Calculated properties

CuSnO₂ [P4mm, tetragonal], atomically thin sheet, N = 3 layers
functional: LDA+U
remark: doubtful
work function: 5.64 eV

rocksalt zirconium(III) nitride(0 0 1) [Fm3̄m, cubic], slab thickness = 15.9 Å
functional: WC
work function: 2.17 eV
expt.: ZrN (Fm-3m): work function = 3.9 eV

GeSb₂SeTe₃, Sn substituting for Sb (site 2 of 2) in a sheet, biaxially strained in plane by +1%, doped at 1 in 8
functional: PBE
remark: doubtful
work function: 4.64 eV

Pt₃S₂Se₄(0 1 0) [C2/m, monoclinic], slab thickness = 5.6 Å
functional: PBEsol
work function: 5.49 eV

VSiC₂(112̄0) [P3m1, trigonal], slab thickness = 4.7 Å
functional: PBEsol
work function: 4.63 eV

B20 AlPt(1 1 0), slab thickness = 3.4 Å
functional: PBEsol
work function: 4.59 eV

LaAl4 [I4/mmm], (100) surface, 8.7 Å film
functional: PBE
work function: 3.82 eV

bcc indium metal(1 1 1), slab thickness = 6.4 Å
functional: LDA
work function: 4.21 eV
expt.: In (I4/mmm): work function = 4.12 eV

TaMoGe2Si2, (100) film, about 8 Å thick (on the ordered crystal's own axes)
functional: SCAN
work function: 4.34 eV

MnP-type NiSi [Pnma], (100) surface, 10.3 Å film
functional: PBE
work function: 4.84 eV
expt.: NiSi (Pnma): work function = 4.84 eV (approximate value)

Pb₃Se₂Te(0 1 0) [C2/c, monoclinic], slab thickness = 6.6 Å
functional: PBEsol
work function: 4.44 eV

ReMo₃S₈ [Cm, monoclinic], atomically thin sheet, N = 2 layers
functional: r2SCAN+rVV10
remark: doubtful
work function: 4.45 eV

NbMo [Cmmm], (100) surface, 8.1 Å film
functional: PBEsol
work function: 3.57 eV

gold diantimonide (AuSb₂) [Pa3̄, cubic], (0 0 1) facet, slab thickness = 6.7 Å
functional: PBE
work function: 4.38 eV

CoB, (010) film, about 11 Å thick, with C for the outermost B
functional: PBEsol
work function: 4.50 eV

1T'-molybdenum(IV) telluride, atomically thin sheet, 1-layer
functional: r²SCAN
work function: 4.55 eV
expt.: MoTe2 (1T' (monoclinic), P21/m): work function = 4.5 eV (film, UPS)

Al₃Ru₂(0 0 1) [I4/mmm, tetragonal], slab thickness = 7.2 Å
functional: LDA
work function: 3.57 eV

WZrHfN₃(0 1 0) [Imm2, orthorhombic], slab thickness = 8.9 Å
functional: PBE
work function: 2.59 eV

fcc cobalt metal(1 1 1), slab thickness = 10.2 Å
functional: PBE
work function: 5.02 eV
expt.: Co (fcc, Fm-3m): work function = 5 eV

elemental lithium (Li), (112̄0)-oriented film, thickness of about 8 Å, with substitution of the outermost Li by Sc
functional: r²SCAN
work function: 3.25 eV

NbS2 [P42/mnm], (001) surface, 6.6 Å film
functional: vdW-DF-C09
work function: 5.03 eV

B27 titanium monosilicide(0 0 1), slab thickness = 9.9 Å
functional: rev-vdW-DF2
work function: 4.31 eV

GaTlGe₂Te₂ [R3m, rhombohedral], atomically thin sheet, 1-layer
functional: PBE+D3(BJ)
remark: doubtful
work function: 4.99 eV

carbon (C), atomically thin sheet, at an in-plane biaxial strain of +3.2%
functional: PBE
remark: doubtful
work function: 4.70 eV

InBiTe₃ [C2/m, monoclinic], atomically thin sheet, 1-layer
functional: LDA
work function: 5.64 eV

MoW₃(0 1 0) [Cmmm, orthorhombic], slab thickness = 8.9 Å
functional: PBE
work function: 4.75 eV

elemental gallium-I(0 1 0), slab thickness = 15.5 Å
functional: MS2
work function: 4.57 eV
expt.: Ga (Cmce): work function = 4.32 eV (polycrystal, photoelectric effect)

GaTi₂(101̄0) [P6₃/mmc, hexagonal], slab thickness = 15.5 Å
functional: r²SCAN
work function: 3.94 eV

Pd₂GeSi(0 1 0) [P2₁/m, monoclinic], slab thickness = 7.0 Å
functional: PBEsol
work function: 4.60 eV

GdPt3, (111) film, about 9 Å thick, with Sc for the outermost Gd
functional: PBEsol
work function: 4.90 eV

PtSeTe(112̄0) [P3m1, trigonal], slab thickness = 5.9 Å
functional: PBE
work function: 5.16 eV

C54-titanium disilicide(0 0 1), slab thickness = 4.2 Å
functional: PBE
work function: 4.04 eV
expt.: TiSi2 (Fddd): work function = 3.95 eV